Computed values

Compound & Space group & Functional & Result & experiment \\
\hline
Ba2AuSe & Pmmn & r2SCAN+rVV10 & nearest neighbours (Ba–Se) 3.26 Å; nearest neighbours (Ba–Au) 3.32 Å & - \\
VTiAs & #62 & r2SCAN meta-GGA & electrons per atom (filled shells, As 4p) 3.8; band centre from the Fermi level (filled shells, As 4p) -4.76 eV & - \\
CdNa2GeS4 & #82 & r2SCAN+rVV10 & energy of formation -0.93 eV per atom & - \\
Ta9Ir2S6 & #189 & r2SCAN meta-GGA & resistivity times mean free path along worst axis 139 ×10⁻¹⁶ Ω m² & - \\
YCo3Si2 & P6/mmm & r2SCAN meta-GGA & nearest neighbours (Co–Si) 2.29 Å; nearest neighbours (Y–Si) 2.98 Å & - \\
AlZn2Ti9 & #123 & r2SCAN meta-GGA & mean interband ε2 from 800 to 2500 nm 50 & - \\
CuLi2F5 & #15 & r2SCAN meta-GGA & largest spin moment within a sphere 1.20 μB; best other order less best altermagnet -0.6 meV per magnetic atom & - \\
SnTe2 & P-3m1 & r2SCAN+rVV10 & mean Bader charge (Sn) 0.86 e; mean Bader charge (Te) -0.43 e & - \\
Al3Cr4Nb2C3 & #15 & r2SCAN meta-GGA & mean Bader basin volume (Nb) 14.3 Å³; mean Bader basin volume (Cr) 11.3 Å³; mean Bader basin volume (Al) 13.5 Å³; mean Bader basin volume (C) 10.0 Å³ & - \\
AlIr3Y2 & #166 & r2SCAN meta-GGA & unscreened plasma energy of free electrons 4.17 eV; least unscreened plasma energy over polarisations 3.38 eV; sunlight absorbed by an opaque piece 41 %; daylight through a 10 nm film 22 %; mean interband ε2 from 800 to 2500 nm 36 & - \\
InSr2TeO6 & #14 & r2SCAN meta-GGA & unscreened plasma energy of free electrons 2.72 eV; least unscreened plasma energy over polarisations 2.53 eV; lowest plasmon 1.31 eV; interband onset 1.63 eV; width of clear window above plasmon 0.31 eV; sunlight absorbed by an opaque piece 75 % & - \\
CoRbF3 & #63 & r2SCAN+U & shear modulus 30.5 GPa; Young's modulus 79.0 GPa; Poisson ratio 0.30; density 4.58 g/cm³; hydrostatic bulk modulus 64.5 GPa; universal anisotropy index 0.02 & CoRbF3 (Pm-3m): bulk modulus = 80.1 GPa (adiabatic); CoRbF3 (cubic perovskite, Pm-3m): shear modulus = 39.68 GPa (295 K, Hill average of single-crystal elastic constants, ultrasonic pulse); CoRbF3 (perovskite (cubic), Pm-3m): Poisson's ratio = 0.287 (295 K, Hill average from single-crystal constants, ultrasonic pulse); CoRbF3 (perovskite, Pm-3m): density = 4.76 g/cm³ \\
CaCl2-type CaBr2 & Pnnm & r2SCAN+rVV10 & electron density of states mass 0.86 m_e; effective density of conduction states at 300 K 2e+19 per cm³; distance to the next conduction band 0.32 eV; hole mass 2.3 m_e; hole density of states mass 2.5 m_e; effective density of valence states at 300 K 9.9e+19 per cm³ & - \\
In2Zn5Te8 & #119 & r2SCAN+rVV10 & mean Bader basin volume (Zn) 17.2 Å³; mean Bader basin volume (In) 24.0 Å³; mean Bader basin volume (Te) 40.6 Å³ & - \\
TiHfBa2O6 & #225 & r2SCAN meta-GGA & energy of formation -3.53 eV per atom & - \\
Ti3CNS & P-3m1 & r2SCAN meta-GGA & absorption of a small sphere in water (400 to 700 nm) 24 μm²/μm³; absorption of a small sphere in water (700 to 1350 nm) 4.0 μm²/μm³ & - \\
NaZrO(PO4) & C2/c & r2SCAN meta-GGA & volume 12.8 Å³ per atom & - \\
KCO2N5 & #14 & r2SCAN meta-GGA & shear modulus 5.2 GPa; Young's modulus 14.0 GPa; Poisson ratio 0.34; density 2.01 g/cm³; hydrostatic bulk modulus 13.3 GPa; universal anisotropy index 4.7 & - \\
GdLuCu2Ge2 & P3m1 & r2SCAN meta-GGA & states at the Fermi level per eV per atom of its element (Gd 5d) 0.27; states at the Fermi level per eV per atom of its element (Gd 4f) 0.011; states at the Fermi level per eV per atom of its element (Lu 5d) 0.23; states at the Fermi level per eV per atom of its element (Lu 4f) 0.001; states at the Fermi level per eV per atom of its element (Cu 3d) 0.058; states at the Fermi level per eV per atom of its element (Ge 4s) 0.004 & - \\
Pt2SrSb2 & #129 & r2SCAN meta-GGA & states at the Fermi level 0.51 per eV per atom & - \\
IrZr6P2 & #189 & r2SCAN meta-GGA & reflectance (450 nm) 51 %; reflectance (550 nm) 57 %; reflectance (633 nm) 59 %; reflectance (650 nm) 60 % & - \\
HfCo2Al5 & I4/mmm & r2SCAN meta-GGA & magnetisation 0.043 T; spin polarisation at Fermi level 21 % & - \\
MoLa2Te3O12 & #62 & r2SCAN meta-GGA & hole mass (along a) 5.0 m_e; hole mass (along b) 11 m_e; hole mass (along c) 31 m_e & - \\
ZnAu3 [R1] & - & r2SCAN meta-GGA & reflectance (450 nm) 58 %; reflectance (550 nm) 66 %; reflectance (633 nm) 81 %; reflectance (650 nm) 83 % & - \\
Ga2LiNaCl8 & #119 & r2SCAN+rVV10 & mean electron mass 0.53 electron masses & - \\
SnGaAu2Ca & #129 & r2SCAN meta-GGA & reflectance (450 nm) 53 %; reflectance (550 nm) 61 %; reflectance (633 nm) 64 %; reflectance (650 nm) 65 % & - \\
Ru2GeSi & P4/mmm & r2SCAN meta-GGA & wavelength (dip in reflectance) 680 nm; reflectance (dip in reflectance) 41 % & - \\
CrCuSrS3 & #63 & r2SCAN shifted to the HSE06 gap & calculated onset above band gap 0.41 eV; onset of direct absorption at 10 per μm 1.54 eV; direct absorption at 589 nm 13 per μm; efficiency of an ideal solar cell 0.5 μm thick by direct absorption 19.3 % & - \\
Sc9Sn3N2 & P-3m1 & r2SCAN meta-GGA & field gradient Vzz (N) -0.03 ×10²¹ V/m² & - \\
C10H14ClN3O2 & #9 & r2SCAN+rVV10 & electrons per atom (filled shells, C 2p) 2.7; band centre from the valence band top (filled shells, C 2p) -5.22 eV; electrons per atom (filled shells, H 1s) 0.6; band centre from the valence band top (filled shells, H 1s) -6.48 eV; electrons per atom (filled shells, O 2p) 5.0; band centre from the valence band top (filled shells, O 2p) -4.15 eV & - \\
CdCaK2Sb2 & #115 & r2SCAN+rVV10 & electron density of states mass 0.15 m_e; effective density of conduction states at 300 K 1.5e+18 per cm³; distance to the next conduction band 0.79 eV; hole mass 0.85 m_e; hole density of states mass 5.0 m_e; effective density of valence states at 300 K 2.8e+20 per cm³ & - \\
Sc6Sb2As3Te & #12 & r2SCAN meta-GGA & bulk modulus 80 GPa & - \\